## Ag2CuPS4 (#82)
SCAN+rVV10 results
mean atomic volume: 19.4 Å³/atom

## Mg2ZnCdS4 (#82)
LDA+U results
mean atomic volume: 21.5 Å³/atom

## Ga3AsSb2 (#156), at 2 gigapascals
LDA results
mean atomic volume: 25.2 Å³/atom

## SiAsN (#198)
r²SCAN results
mean atomic volume: 12.1 Å³/atom

## Sc2SeS2 (Fdd2)
PET-MAD-S 1.6 (machine-learned potential) results
mean atomic volume: 22.3 Å³/atom

## CaNi3ZnAl (P2/m), -1.5% uniaxial strain along [100]
HISS results
mean atomic volume: 14.7 Å³/atom

## CrTiSi2C4 (#156)
r²SCAN results
mean atomic volume: 11.2 Å³/atom

## Y2ZrInN (#123)
r²SCAN results
mean atomic volume: 20.9 Å³/atom

## YAgSSe (#35), ε_[010] = +2.25%, uniaxial
r2SCAN+D3(BJ)-ATM results
mean atomic volume: 23.1 Å³/atom

## KAuTe2 (#127)
PET-OMat-S (machine-learned potential) results
mean atomic volume: 35.1 Å³/atom

## CuAgN2C2O2 (#12)
HSE06+D3 results
mean atomic volume: 14.7 Å³/atom

## AgAuCl4 (#15), -1% (001) biaxial strain
PET-OMAD-S+D3(BJ) (machine-learned potential) results
mean atomic volume: 22.0 Å³/atom
experiment: unstrained AgAuCl4 (C2/c): volume 24.88 Å³/atom (diffraction)

## Ag2Al5 (#12)
HISS results
mean atomic volume: 16.8 Å³/atom

## Ni7Al (I4/mmm), -0.75% biaxial strain in the (100) plane
PET-OMat-S (machine-learned potential) results
mean atomic volume: 10.9 Å³/atom

## Y6Al2N (#225)
optB88-vdW results
mean atomic volume: 24.3 Å³/atom

## ordered Pd4Te0.5S0.5 (#81), -0.8% (001) biaxial strain
GGA-PBEsol results
mean atomic volume: 15.5 Å³/atom